Calculated properties

AlHg₄Sr₅ (P4/mmm, No. 123)
functional: PBEsol
average DOS within approximately ±0.2 eV of the Fermi level: 0.622 states/eV per atom

cubic tungsten trioxide
functional: rSCAN
remark: doubtful: it includes the strain energy of another functional's geometry
total energy with respect to the P1 structure: -21.34 meV atom⁻¹

MoO₁₂W₃ (I4mm, No. 107), external pressure of 3 GPa
functional: PBEsol
atomic volume: 13.7 Å³ per atom

CoH (Fm-3m)
functional: PET-OMat-S (machine-learned potential)
atomic volume: 6.3 Å³ per atom

barium peroxide (Pnma, No. 62), external pressure of 1.5 GPa
functional: r²SCAN
first-shell O bond distance (max.): 1.465 Å
volume change: -2.109 %

sodium orthovanadate (I-42m, No. 121)
functional: PBEsol
static ε_r: 5.3

HfLaLiO₆Zr (I-4, No. 82)
functional: MACE-MPA-0 (machine-learned potential)
formation energy per atom: -3.32 eV atom⁻¹

C₂Ge₂Si₃Sn (Cmm2, No. 35)
functional: PBE
atomic volume: 16.7 Å³ per atom

O₄TaV (Cmmm, No. 65), external pressure of 15 GPa
functional: PBEsol
atomic volume: 10.3 Å³ per atom

HZO (P-4m2, No. 115)
functional: PBE
K_0: 174 GPa

GeIrNi (Pmn2₁, No. 31)
functional: PBEsol
atomic volume: 13.0 Å³ per atom

Cl₄CsIn (P4₂/nmc, No. 137), ε_biax = -2.25% in the (001) plane, all other strains zero
functional: HSE06@PBE
calculated band gap: 5.12 eV

GaIn₂O₆Sc (R3, No. 146)
functional: PBEsol
hole eff. mass (directional harmonic avg.): 1.998 mₑ

Ga3PAsSb (Cm)
functional: HSE06
calculated band gap: 0.93 eV

Pb2SnTiO6 (P4/mmm)
functional: RPBE
atomic volume: 13.6 Å³ per atom

CsHf₂LuO₆ (Amm2, No. 38), external pressure of 1.5 GPa
functional: PBEsol
remark: doubtful
electron effective mass m*: 0.92 mₑ

ruthenium, external pressure of 8 GPa
functional: r²SCAN
atomic volume: 13.2 Å³ per atom
experimental value: Ru (P63/mmc) at ambient pressure: volume = 13.55 Å³/atom (diffraction)

Co₆MoTa (P-6m2, No. 187), external pressure of 2.5 GPa
functional: PBE
average DOS within approximately ±0.2 eV of the Fermi level: 0.938 states/eV per atom

InLaLi₂ (Fm-3m, No. 225), using the Li₂LuIn cell parameters
functional: PBE
average distance from each atom to its closest neighbor: 2.933 Å
mean distance between the lanthanum site and the 8 closest atoms: 2.933 Å

cubic double perovskite barium magnesium tungstate, uniaxial strain ε = -3% along [001]
functional: PBE
atomic volume: 13.5 Å³ per atom
experimental value: unstrained Ba2MgWO6 (Fm-3m): volume = 13.35 Å³/atom (diffraction)

Lu2S2Se (P-3m1)
functional: PET-OMat-S+D3(BJ) (machine-learned potential)
lowest q = 0 optical phonon frequency ν_opt (minus sign if imaginary): -42.36 cm-1

AlGaO₃ (R32, No. 155), biaxially strained by -2.4% in the (11-20) plane
functional: MACE-MPA-0 (machine-learned potential)
atomic volume: 9.1 Å³ per atom

ZnAl2P2I2 (C2), +2% biaxial strain in the (001) plane
functional: PBE
lattice parameter a: 8.182 Å
length of lattice vector b: 11.83 Å
cell parameter along the c axis: 5.800 Å
density: 3.530 g/cc
average distance from each atom to its closest neighbor: 2.447 Å
shortest P–X distance (X in the first shell): 2.314 Å

CuNi (Pm-3m, No. 221)
functional: revPBE
total magnetic moment per atom: 0.11 μB per atom

beta-gallium selenide (P6₃/mmc, No. 194), ε_biax = -2.25% in the (0001) plane, all other strains zero
functional: PBE+D3(BJ)
remark: without LO-TO splitting
maximum zone-center phonon frequency (no LO-TO splitting): 321 cm-1
experimental value: unstrained GaSe (hexagonal layered (beta), P63/mmc): highest zone-centre phonon = 306.4 cm⁻¹ (single crystal, Raman scattering)

Al₄CoNi₃ (P4/mmm, No. 123), biaxially strained by -0.75% in the (001) plane
functional: PBEsol
average DOS within approximately ±0.2 eV of the Fermi level: 0.611 states/eV per atom
strain-induced change in total energy: 0.688 meV atom⁻¹
average in-plane normal stress (+ tensile, − compressive): -1.132 GPa

lithium metaphosphate (R3m, No. 160)
functional: PBE+D3(BJ)
remark: doubtful
cell parameter along the c axis: 8.556 Å

In₂N₇Sc₃Y₂ (R3m, No. 160), ε_biax = +1% in the (0001) plane, all other strains zero
functional: PBEsol
average distance from each atom to its closest neighbor: 2.310 Å
shortest In–X distance (X in the first shell): 2.340 Å
first-shell In bond distance (max.): 2.358 Å

MoTa (Cmmm, No. 65), biaxially strained by +2.25% in the (100) plane
functional: EAM (force field)
strain-induced change in total energy: 16.91 meV atom⁻¹
average in-plane normal stress (+ tensile, − compressive): 7.139 GPa

TiAgAl2 (P3m1), on the lattice of TiNiAl2
functional: r²SCAN
average DOS within approximately ±0.2 eV of the Fermi level: 0.831 states/eV per atom

Cu₂MgO₄ (I4₁/a, No. 88)
functional: MACE-MPA-0 (machine-learned potential)
atomic volume: 10.1 Å³ per atom

HfO₈Si₂Sn (Pmmm, No. 47)
functional: PBEsol
density: 6.502 g/cc
average distance from each atom to its closest neighbor: 1.883 Å
lattice parameter a: 2.955 Å
length of lattice vector b: 6.397 Å
cell parameter along the c axis: 6.504 Å
mean distance between the hafnium site and the 6 closest atoms: 2.005 Å